Simulation summary

Formula	Symmetry	Functional	Result	experimental value
SrCa$_3$Zn$_2$N$_2$As$_2$	Pm	PET-OMat-S (machine-learned potential)	shear modulus (Hill average) 33.91 GPa; Young's modulus (Hill average) 84.72 GPa; Poisson's ratio (Hill average) 0.249; longitudinal speed of sound in a polycrystal 4.972 km/s; transverse speed of sound in a polycrystal 2.874 km/s; elastic Debye temperature 344.9 K	-
Na$_4$NiO$_4$	C2/m	PET-OMat-S (machine-learned potential)	shear modulus (Hill average) 12.78 GPa; Young's modulus (Hill average) 34.27 GPa; Poisson's ratio (Hill average) 0.341; longitudinal speed of sound in a polycrystal 4.281 km/s; transverse speed of sound in a polycrystal 2.104 km/s; elastic Debye temperature 293.8 K	-
Ru$_2$CoNi$_4$	Imm2	MACE-MPA-0 (machine-learned potential)	shear modulus (Hill average) 106.6 GPa; Young's modulus (Hill average) 276.7 GPa; Poisson's ratio (Hill average) 0.297; longitudinal speed of sound in a polycrystal 6.111 km/s; transverse speed of sound in a polycrystal 3.281 km/s; elastic Debye temperature 478.1 K	-
Sr$_4$CaO$_5$	I4/m	rigid-ion Morse (force field)	shear modulus (Hill average) 44.96 GPa; Young's modulus (Hill average) 114.1 GPa; elastic constant C11 167.6 GPa; elastic constant C12 48.16 GPa; elastic constant C13 31.17 GPa; elastic constant C33 182.4 GPa	-
MgZn$_4$S$_3$Se$_2$	Imm2	PET-OMat-S (machine-learned potential)	shear modulus (Hill average) 27.30 GPa; Young's modulus (Hill average) 71.20 GPa; Poisson's ratio (Hill average) 0.304; longitudinal speed of sound in a polycrystal 4.889 km/s; transverse speed of sound in a polycrystal 2.595 km/s; elastic Debye temperature 307.6 K	-
α-NbO$_2$	I4$_1$/a	r²SCAN	shear modulus (Hill average) 91.43 GPa; Young's modulus (Hill average) 243.2 GPa; elastic constant C11 396.3 GPa; elastic constant C12 125.9 GPa; elastic constant C13 176.8 GPa	shear modulus 97.19 GPa (tetragonal, 296 K, Hill average from single-crystal constants, ultrasonic pulse), C11 433 GPa (low-temperature phase (distorted rutile), single crystal, low temperature), C12 93 GPa (low-temperature phase (distorted rutile), single crystal, low temperature), C13 173 GPa (295 K, ultrasonic velocities)
CsKHgPb	Ama2	PET-OMat-S (machine-learned potential)	shear modulus (Hill average) 3.65 GPa; Young's modulus (Hill average) 9.71 GPa; Poisson's ratio (Hill average) 0.330; longitudinal speed of sound in a polycrystal 1.658 km/s; transverse speed of sound in a polycrystal 0.835 km/s; elastic Debye temperature 77.81 K	-
Al$_4$GaAs$_5$	I-4	GFN1-xTB (tight binding)	shear modulus (Hill average) 28.27 GPa; Young's modulus (Hill average) 73.99 GPa; Poisson's ratio (Hill average) 0.309; Vickers hardness (empirical estimate) 4.268 GPa; longitudinal speed of sound in a polycrystal 4.967 km/s; transverse speed of sound in a polycrystal 2.612 km/s	-
Nb5Cu2	I4/mmm	PET-OMat-S (machine-learned potential)	shear modulus (Hill average) 23.68 GPa; Young's modulus (Hill average) 67.70 GPa; elastic constant C11 202.0 GPa; elastic constant C12 146.3 GPa; elastic constant C13 123.8 GPa; elastic constant C33 251.0 GPa	-
TaW$_4$MoC$_6$	P3m1	PET-MAD-S 1.6 (machine-learned potential)	shear modulus (Hill average) 40.54 GPa; Young's modulus (Hill average) 115.3 GPa; elastic constant C11 290.4 GPa; elastic constant C12 186.2 GPa; elastic constant C13 242.3 GPa; elastic constant C33 401.7 GPa	-
SrCd2P2	P-3m1	r²SCAN	shear modulus (Hill average) 37.51 GPa; Young's modulus (Hill average) 93.07 GPa; elastic constant C11 120.6 GPa; elastic constant C12 36.38 GPa; elastic constant C13 32.29 GPa	-
NiIn$_2$SnO$_6$	R3	SevenNet-l3i5 (machine-learned potential)	shear modulus (Hill average) 57.28 GPa; Young's modulus (Hill average) 152.3 GPa; elastic constant C11 252.9 GPa; elastic constant C12 134.8 GPa; elastic constant C13 98.30 GPa; elastic constant C33 192.8 GPa	-